Calculated properties

Task: estimate the DFT (r2SCAN) result for Na2FeO3 (C2/m).
Answer: formation energy -1.65 eV atom⁻¹

Q: What does DFT (r2SCAN) give for Lu5Os3Ir8B2 (C2/m) (no spin)?
A: The formation energy is -0.69 eV atom⁻¹.

Task: estimate the r2SCAN+U+rVV10 result for trigonal Cl10Mn7S2 (P-3m1).
Answer: formation energy -1.52 eV atom⁻¹

Task: estimate the r2SCAN+U, at 300 K with vibrations result for tetragonal FeKO2 (I-42d).
Answer: mean atomic volume at T = 300 K including lattice vibrations from r2SCAN with a Hubbard U correction 15.99 Å3/atom
In the lab, FeKO2 (Pbca) shows a volume of 15.55 Å³/atom (diffraction).

Q: What does hybrid DFT (HSE06) give for trigonal BiF6K (P-31c)?
A: The calculated band-gap energy is 5.56 eV.

Task: estimate the hybrid DFT (HSE06) result for orthorhombic Cl2Pb.
Answer: calculated E_g (direct) 4.96 eV, crystallographic density D_x 5.55 g cm⁻³ and signed distance to the hull of all other phases (positive above) -651 meV per atom
As measured, it has a band gap of 4.88 eV (orthorhombic, 298 K) and a density of 5.8 g/cm³ (cotunnite, specific gravity).

Q: What does DFT (r2SCAN) give for monoclinic BBi2HO5 (Cm)?
A: The calculated E_g (direct) is 3.02 eV.

Q: What does DFT (r2SCAN) give for rhombohedral Co4In2NbTa (R-3m)?
A: The E_AFM − E_FM at the same geometry is 100.6 meV per magnetic atom, the change in E_AFM − E_FM per 1% volume expansion is -4.06 meV per magnetic atom, the relative volume excess of the ferromagnetic state over the antiparallel spin state is -1.20 % and the ratio of local moment magnitudes in the ferromagnetic state to those in the antiferromagnetic state is 0.89.

Task: estimate the r2SCAN+U result for monoclinic BaFeO3 (C2/m).
Answer: formation energy -2.12 eV atom⁻¹

Task: estimate the DFT (PBE) result for trigonal S8V7 (P-3m1).
Answer: shear modulus 83.7 GPa and elastic modulus 190 GPa

Q: What does DFT (r2SCAN) give for monoclinic CoKS2 (P2_1/c)?
A: The calculated band-gap energy is 0.00 eV.

Q: What does hybrid DFT (HSE06) give for hexagonal LiO2Ta (P6_3/mmc)?
A: The calculated E_g (direct) is 2.71 eV.